DFT results

Within perturbation theory (r²SCAN), Mg2CdZnSe4 (space group I-42m) is found to have an electronic permittivity, as AMSET was given it of 5.2.
Within r²SCAN+rVV10, LaNiI (space group P-3m1) (temperature: 300) is found to have a lattice thermal conductivity in r2SCAN with dispersion forces at 300 K in the best direction of 3.1 W/(m K), a mean lattice thermal conductivity with one isotope of each element at 300 K by the Boltzmann equation in r2SCAN of 2.31 W/(m K), a share of the heat-carrying phonons' scattering that is by four-phonon collisions at 300 K by the Boltzmann equation in r2SCAN of 7.0 %, a free path beyond which half of the heat is carried at 300 K by the Boltzmann equation in r2SCAN of 17.0 nm, a lattice thermal conductivity along a at 300 K by the Boltzmann equation in r2SCAN of 3.14 W/(m K) and a lattice thermal conductivity along b at 300 K by the Boltzmann equation in r2SCAN of 3.14 W/(m K).
Within PBE0, ordered Ba₀.₂Sr₀.₈O (space group #12) is found to have a computed least direct gap of 5.18 eV, a density of 5.26 g/cm³ and an energy above competing phases of 16 meV/atom.
Within rev-vdW-DF2, hexagonal OsB₂ is found to have a volume of 9 Å³/atom. Experimentally, OsB2 (Pmmn) has a volume of 9.18 Å³/atom (diffraction).